r2SCAN+rVV10 run on orthorhombic tridymite (silicon dioxide) (space group C2221) finished: calculated smallest direct gap = 6.022 eV [expt.: SiO2 (P42/mnm): optical gap 8.75 eV (single crystal, 290 K, optical absorption threshold)]
PBEsol run on RuNbC2 (space group P-6m2), at 6 GPa finished: density of states within about 0.2 eV of the Fermi level = 0.789 states/eV per atom, mean Fermi velocity = 2.740 10⁵ m/s
PBEsol run on TaNb3Se8 (space group P2/m) finished: density of states within about 0.4 eV of the Fermi level = 0.643 states/eV per atom
MACE-MPA-0 (machine-learned potential) run on NaMnAs (sodium manganese arsenide) (space group P4/nmm), applied [110]–[001] shear of +6.75% (remark: doubtful: it relaxed to a cell whose proportions differ from the given one's by over 8%) finished: energy relative to the unstrained cell = 6.474 meV/atom, shear stress = 1.601 GPa
PBE run on CoTaSi2 (space group Pmmm) finished: density = 9.175 g/cm³, mean distance to the nearest neighbour = 2.553 Å, lattice constant a = 3.526 Å, lattice constant b = 3.694 Å, lattice constant c = 4.113 Å, mean distance from the Ta site to its 12 nearest neighbours = 2.676 Å
PBE run on rutile hafnium dioxide, 3 GPa finished: change in volume = -1.377 %
PBEsol run on layered lithium cobaltate (space group R-3m), +1.5% uniaxial deformation along [0001] finished: lattice constant a = 2.809 Å, lattice constant c = 14.00 Å, density = 5.096 g/cm³, mean distance to the nearest neighbour = 1.956 Å, shortest distance from O to its first shell of neighbours = 1.909 Å, longest distance from O to its first shell of neighbours = 2.095 Å [expt.: unstrained LiCoO2 (O3 layered alpha-NaFeO2 type, R-3m): a = 2.817, c = 14.065 Å (295 K, hexagonal setting, powder neutron diffraction); unstrained LiCoO2 (layered rhombohedral, R-3m): density 5.05 g/cm³]
PBEsol run on SnGeSi2O8 (space group Imm2) finished: mean electron effective mass = 0.30 electron masses
PBEsol run on β1-trinickel silicide, ε_biax = -1% in the (001) plane finished: mean Fermi velocity = 1.698 10⁵ m/s, energy relative to the unstrained cell = 2.359 meV/atom, mean in-plane stress, positive in tension = -3.676 GPa
LDA run on Al5InTe3Se3, 2D sheet (remark: doubtful) finished: electron affinity = 3.8 eV
PBEsol run on SrLaInO4 (strontium lanthanum indium oxide) (space group I4mm) finished: hole mass (harmonic mean over directions) = 0.709 m_e
HSE06@PBE run on ordered In0.5GaAl0.5O3 (space group Cm) finished: calculated smallest direct gap = 4.075 eV